Calculated properties

Within DFT-PBE, C1 Mo1 N4 Ti4 (space group R3m, rhombohedral) is found to have a DOS within ~0.2 eV of E_F of 0.431 states/eV per atom. the Mn-Ir-Al-Sn compound Mn₃IrAl₃Sn (space group P-6m2, hexagonal) (-2.4% biaxial strain in the (0001) plane) was studied in DFT (LDA) (remark: doubtful), where its DOS within ~0.2 eV of E_F equals 0.787 states/eV per atom and its spin polarization around the Fermi energy equals 36.52 %. Within DFT-r2SCAN, C2 Hf1 Si2 Sn1 (space group Imm2, orthorhombic) is found to have a DOS within ~0.2 eV of E_F of 0.162 states/eV per atom. fluorite-type PtSn₂ (space group Fm-3m, cubic) was studied in DFT-r2SCAN, where its DOS within ~0.2 eV of E_F equals 0.306 states/eV per atom and its average v_F equals 9.626 10⁵ m/s. Within rVV10, Ti2CTe2 (space group I4/mmm) is found to have a DOS within ~0.2 eV of E_F of 0.929 states/eV per atom, a Voigt–Reuss–Hill shear modulus of 26.56 GPa, an isotropic Young's modulus in the Voigt–Reuss–Hill (VRH) scheme of 66.94 GPa, a c11 of 173.0 GPa, a c12 of 46.35 GPa and a c13 of 16.55 GPa. Within DFT-r2SCAN, the Pt-In-Pb compound Pt₅InPb (space group P4/mmm, tetragonal) is found to have a DOS within ~0.2 eV of E_F of 0.415 states/eV per atom. Bi1 Ga2 In1 N2 (space group P3m1, trigonal) was studied in DFT-PBEsol, where its DOS within ~0.2 eV of E_F equals 0.207 states/eV per atom. Within DFT (LDA), Al1 As3 Sb2 (space group I-4m2, tetragonal) is found to have a DOS within ~0.2 eV of E_F of 0.299 states/eV per atom. Within DFT-PBEsol, Co3 Ge1 Ir1 Si3 (space group Pm, monoclinic) (on the lattice of IrPt3GeSi3) is found to have a DOS within ~0.2 eV of E_F of 0.749 states/eV per atom. S2 Se2 Ta1 W1 (space group P3m1, trigonal) (-1.5% biaxial strain in the (0001) plane) was studied in DFT-PBE, where its DOS within ~0.2 eV of E_F equals 0.433 states/eV per atom. tetragonal tungsten silicide (-2.4% biaxial strain in the (001) plane) was studied in DFT-PBE, where its DOS within ~0.2 eV of E_F equals 0.105 states/eV per atom, its E_strain equals 26.30 meV per atom and its avg. in-plane stress (+ = tension) equals -13.31 GPa. A sheet of WMo3Se12 was studied in DFT-PBE, where its DOS within ~0.2 eV of E_F equals 0.405 states/eV per atom. Al1 Au1 O1 Se1 (space group R3m, rhombohedral) was studied in PBE+D3, where its DOS within ~0.2 eV of E_F equals 0.281 states/eV per atom and its average v_F equals 8.557 10⁵ m/s. Within revTPSS, BFO (space group R3m, rhombohedral) is found to have a DOS within ~0.2 eV of E_F of 0.512 states/eV per atom, a spin polarization around the Fermi energy of -57.87 % and a maximum atom-resolved spin moment of 2.997 Bohr magnetons. Experiment gives BiFeO3 (R3c) an ordered moment of 3.8 μB (for Fe, approximate). Within DFT-r2SCAN, the Ca-Al-Bi compound Ca₄AlBi (space group P4mm, tetragonal) is found to have a DOS within ~0.2 eV of E_F of 0.668 states/eV per atom. the Ag-Al compound AgAl (space group P6₃/mmc, hexagonal) (on the lattice of CoAl) was studied in DFT-PBE, where its DOS within ~0.2 eV of E_F equals 0.265 states/eV per atom. Within WC, L12 Pt3Fe (space group Pm-3m) is found to have a DOS within ~0.2 eV of E_F of 1.136 states/eV per atom, an average v_F of 3.202 10⁵ m/s, a spin polarization around the Fermi energy of -36.86 % and a maximum atom-resolved spin moment of 3.198 Bohr magnetons. Measurements on Pt3Fe (Pm-3m) find an ordered moment of 3.3 μB (for Fe, in the phase with alternating ferromagnetic (110) sheets, on a bulk sample). CeAg2Ge2 (space group I4/mmm) (on the lattice of CeNi2Ge2) was studied in DFT-PBEsol (remark: doubtful), where its DOS within ~0.2 eV of E_F equals 0.968 states/eV per atom. Within rSCAN, hexagonal molybdenum monophosphide is found to have a DOS within ~0.2 eV of E_F of 0.385 states/eV per atom and an average v_F of 6.240 10⁵ m/s. As1 Ga2 In1 Sb2 (space group P3m1, trigonal) was studied in revPBE+D3(BJ), where its DOS within ~0.2 eV of E_F equals 0.062 states/eV per atom. Within DFT-PBE, CuAu-type NaBi (at 1 GPa) is found to have a DOS within ~0.2 eV of E_F of 0.347 states/eV per atom and an average v_F of 10.94 10⁵ m/s. Pt2SnTe6 (space group P-3m1) (-3% uniaxial strain along [1-100], other dimensions held) was studied in PBE+D3(BJ)-ATM, where its DOS within ~0.2 eV of E_F equals 0.463 states/eV per atom, its E_strain equals 9.661 meV per atom and its uniaxial stress σ (positive in tension) equals -3.951 GPa. Within DFT-PBE, C1 N1 Nb1 Ta1 (space group Cm, monoclinic) is found to have a DOS within ~0.2 eV of E_F of 0.526 states/eV per atom and an average v_F of 3.342 10⁵ m/s. Within DFT-r2SCAN, ordered Hf₀.₇₅Ti₀.₂₅N (space group Pm-3m, cubic) (-1.2% uniaxial strain along [111]) is found to have a DOS within ~0.2 eV of E_F of 0.353 states/eV per atom. Within DFT-r2SCAN, BaFe2P2 (space group I4/mmm) is found to have a DOS within ~0.2 eV of E_F of 0.498 states/eV per atom. BaSrRuTiO6 (space group F-43m) was studied in DFT-PBEsol, where its DOS within ~0.2 eV of E_F equals 0.276 states/eV per atom, its spin polarization around the Fermi energy equals -61.36 % and its maximum atom-resolved spin moment equals 1.334 Bohr magnetons. Within DFT-PBEsol, Be2RuPt (space group P4/mmm) is found to have a DOS within ~0.2 eV of E_F of 0.594 states/eV per atom and an average v_F of 4.950 10⁵ m/s. Within DFT-r2SCAN, hcp strontium (space group P6₃/mmc, hexagonal) is found to have a DOS within ~0.2 eV of E_F of 1.276 states/eV per atom and an average v_F of 3.324 10⁵ m/s. Within LAK, titanium tantalum carbide (TiTa₂C₃) (space group P-3m1, trigonal) is found to have a DOS within ~0.2 eV of E_F of 0.286 states/eV per atom. Within DFT-PBE, platinum palladium nickel silicide (Pt₂PdNiSi₄) (space group Pm, monoclinic) (+2% uniaxial strain along [001]) is found to have a DOS within ~0.2 eV of E_F of 0.330 states/eV per atom, an E_strain of 2.663 meV per atom and a uniaxial stress σ (positive in tension) of 2.768 GPa. Within DFT (LDA), ordered Al₂Se₁.₅Te₁.₅ (space group P2/m, monoclinic) (-0.75% biaxial strain in the (001) plane) is found to have a DOS within ~0.2 eV of E_F of 0.178 states/eV per atom. Within DFT-PBEsol, beryllium (space group P6₃/mmc, hexagonal) is found to have a DOS within ~0.2 eV of E_F of 0.058 states/eV per atom.